First-principles data

ZrTe (space group P4/nmm), +1.2% biaxial strain in the (001) plane
functional: HISS
calculated band gap: 0.0 eV

InGa6N4Sb3 (space group Cm)
functional: DFT-HSE06
calculated band gap: 0.0 eV

RbVOCl4 (space group C2)
functional: B1WC
calculated band gap: 2.5 eV

Zr2RuSi2 (space group Immm)
functional: DFT-r2SCAN
calculated band gap: 0.0 eV

Sr2NbO4 (space group I4/mmm), +1% uniaxial strain along [110]
functional: r²SCAN+SOC
calculated band gap: 0.0 eV

BaMgPd2Zn2 (space group P-3m1)
functional: DFT-PBEsol
calculated band gap: 0.0 eV

W2Co3Al (space group Cmmm), on the lattice of Ti2Co3Al
functional: DFT-PBEsol
calculated band gap: 0.0 eV

famatinite-type Cu3SbSe4
functional: DFT-HSE06
remark: doubtful
calculated band gap: 0.3 eV
experimental value: band gap 0.3 eV (stannite type, 298 K)

Cd5Hg2S6Se (space group Imm2), -1% uniaxial strain along [100]
functional: vdW-DF-C09
calculated band gap: 0.3 eV

LuSc3N4 (space group P-43m)
functional: MN15
calculated band gap: 4.9 eV

RhAlF6 (space group R-3)
functional: DFT-HSE06
calculated band gap: 4.3 eV

CaCo2Si2N (space group I4/mmm)
functional: DFT-r2SCAN
calculated band gap: 0.0 eV

Ca2IrGaN (space group P4/mmm)
functional: HSE12+SOC
calculated band gap: 0.0 eV

RbLi2Sb (space group R-3m)
functional: sX-LDA
calculated band gap: 0.8 eV

LiIrS2 (space group R-3m)
functional: DFT (LDA)
calculated band gap: 0.9 eV

CuAl2-type FeSn2
functional: WC
remark: not the ground state
calculated band gap: 0.0 eV

ordered GaAs0.5Sb0.5 (space group P3m1)
functional: WC
calculated band gap: 0.0 eV
experimental value: GaAs0.5Sb0.5 (alloy, F-43m): band gap 0.81 eV

LaLuCu2O2Te2 (space group P4mm)
functional: DFT-HSE06
calculated band gap: 1.9 eV

NiAuPb2 (space group P-3m1), -3.6% biaxial strain in the (10-10) plane
functional: N12-SX
calculated band gap: 0.0 eV

PtNiSi (space group P3m1), +2.4% uniaxial strain along [1-100]
functional: DFT-HSE06
calculated band gap: 0.0 eV
experimental value: unstrained PtNiSi (P-62m): band gap 0 eV (metallic, no gap)

SrIrNi (space group Imma)
functional: DFT-r2SCAN
calculated band gap: 0.0 eV

TiHg (space group P4/nmm)
functional: DFT-PBEsol
calculated band gap: 0.0 eV

Mg5ZnO6 (space group R32)
functional: DFT (LDA)
calculated band gap: 2.7 eV

W2Rh (space group Fd-3m), on the lattice of Cr2Rh
functional: HISS
calculated band gap: 0.0 eV

AgAlSTe (space group I212121), on the lattice of AgGaSTe
functional: evGW@r²SCAN
calculated band gap: 2.3 eV

Ta2SiC (space group Immm)
functional: DFT-HSE06
calculated band gap: 0.0 eV

BaCoIn3 (space group Pm-3m), on the lattice of BaRuIn3
functional: DFT-HSE06
calculated band gap: 0.0 eV

Ti2VSi2 (space group P4/mbm), -0.5% uniaxial strain along [110]
functional: HISS
calculated band gap: 0.0 eV

Y3Mg2In (space group P4/mmm), on the lattice of Y3Ag2In
functional: DFT-HSE06
calculated band gap: 0.0 eV

Sc3WZn2 (space group P4/mmm)
functional: DFT-HSE06
remark: doubtful: it relaxed to a cell whose proportions differ from the given one's by over 8%
calculated band gap: 0.0 eV

Zn3Ru (space group P63/mmc)
functional: DFT-HSE06
calculated band gap: 0.0 eV

ordered Ta0.5Nb0.5Mo4 (space group Cmmm), +2% biaxial strain in the (001) plane
functional: DFT-PBEsol
calculated band gap: 0.0 eV